## YVAl6 in I4mm, (100) surface, 8.0 Å film
DFT-PBEsol results
work function: 4.21 eV

## ordered Zr₀.₅Ti₀.₅C (11-20) in R-3m, 6.4 Å thick layer
DFT-r2SCAN results
work function: 3.30 eV

## LiAuSn₂ (10-10) in P-3m1, 3.8 Å thick layer
DFT-PBEsol results
work function: 4.29 eV

## Pt₃Ag₂ (001) in C2/m, 13.5 Å thick layer
DFT-PBEsol results
work function: 4.54 eV

## TaNbS4 in P2/m, sheet, 2 layers
RPBE results
work function: 5.15 eV

## IrPt, (010)-cut slab, t ≈ 8 Å, outermost Ir atoms replaced with Ni
DFT-r2SCAN results
remark: doubtful
work function: 5.08 eV

## TiMo2 in Fmmm, (001) surface, 19.7 Å film
DFT-PBEsol results
work function: 4.87 eV

## AuAg (10-10) in R-3m, 5.9 Å thick layer
DFT-PBE results
work function: 4.75 eV

## C (carbon) in Fmmm, ultrathin sheet, 2L
DFT-PBEsol results
remark: doubtful
work function: 4.32 eV
experimental value: C (graphene, P63/mmc): work function 4.6 eV (monolayer)

## Hf4ZrS10, As substituting for S (site 3 of 3) in a sheet, 5% As
DFT-PBE results
work function: 6.14 eV

## ZrSnS₂Se₂ in Pm, ultrathin sheet, 2L
DFT (LDA) results
remark: doubtful
work function: 6.12 eV

## TaMoN₂ (10-10) in P-3m1, 7.5 Å thick layer
DFT-PBEsol results
work function: 4.45 eV

## Ag₂CuIn (11-20) in P3m1, 8.9 Å thick layer
DFT-PBE results
work function: 4.16 eV

## α-molybdenum digermanide (100), 6.3 Å thick layer
DFT-PBEsol results
work function: 4.81 eV

## GeYSbTe₄, neutral antimony monovacancy in a sheet, simulation box of 28 atoms
DFT (LDA) results
remark: doubtful
work function: 5.49 eV

## TiNbSi₄ (110) in F222, 6.2 Å thick layer
DFT-PBEsol results
work function: 4.23 eV